Hf3 O8 Ti1 (I-42m) / GLLB-SC / theoretical bandgap energy: 5.73 eV
Cs1 O12 Rb1 W4 (F-43m) / DFT (r2SCAN) / theoretical bandgap energy: 0.00 eV
Cd1 Hg1 Te2 (11-20) surface (P3m1), 6.9 Å film / HSEsol / theoretical bandgap energy: 2.05 eV
O5 Ta2 (0 1 0) surface (Cmmm), 13.0 Å film / HSE06@PBE / theoretical bandgap energy: 2.85 eV; vs experimental value: O5 Ta2 (phase not stated): band gap 4.0 eV (n-type)
CsI3 (Pnma), (001) surface, 15.1 Å film / HSE06@PBE / theoretical bandgap energy: 2.77 eV; vs experimental value: bulk CsI3 (Pnma): band gap 1.79 eV (single crystal)
malayaite (CaSnSiO5) / HSE03 / theoretical bandgap energy: 4.96 eV
NiAs-type PtSb (11-20) surface, 8.5 Å film / AM05 / theoretical bandgap energy: 0.00 eV; vs experimental value: bulk PtSb (B8_1, P63/mmc): band gap 0 eV (a metal, no gap)
Al1 As1 Ga5 P5 (P1) / DFT-PBE / theoretical bandgap energy: 0.60 eV
Al1 Ga1 O3 (0001) surface (R-3), 4.4 Å film / HSE06@PBE / theoretical bandgap energy: 4.56 eV; vs experimental value: Al1 Ga1 O3 (alloy, R-3c): band gap 6.45 eV (film, XPS energy-loss onset)
Co1 Fe1, film, in (001) orientation,, about 8 Å thick ({110} on the underlying cubic axes) / DFT (LDA) / theoretical bandgap energy: 0.00 eV
Hf2Ta3CN4 (Cm) / SCAN / theoretical bandgap energy: 0.00 eV
O1 Zn1 (10-10) surface, 14.0 Å film / HSE06@PBE / theoretical bandgap energy: 2.51 eV; vs experimental value: bulk O1 Zn1 (P63mc): band gap 3.2 eV (bulk)
C6 Hf1 Nb1 Ta4 (Cmmm) / LAK / theoretical bandgap energy: 0.00 eV
wurtzite InP (10-10) surface (P6_3mc), 10.9 Å film / HSE06@PBE / theoretical bandgap energy: 1.56 eV; vs experimental value: InP (P63mc): band gap 1.42 eV (nanostructure, 300 K, photoluminescence)
Si4 Ta1 V1 (F222) / DFT (r2SCAN) / theoretical bandgap energy: 0.00 eV
Ca1 O6 Ta2 (P4_2/mnm) / hybrid DFT (HSE06) / theoretical bandgap energy: 3.98 eV; vs experimental value: Ca1 O6 Ta2 (phase not stated): band gap 4.0 eV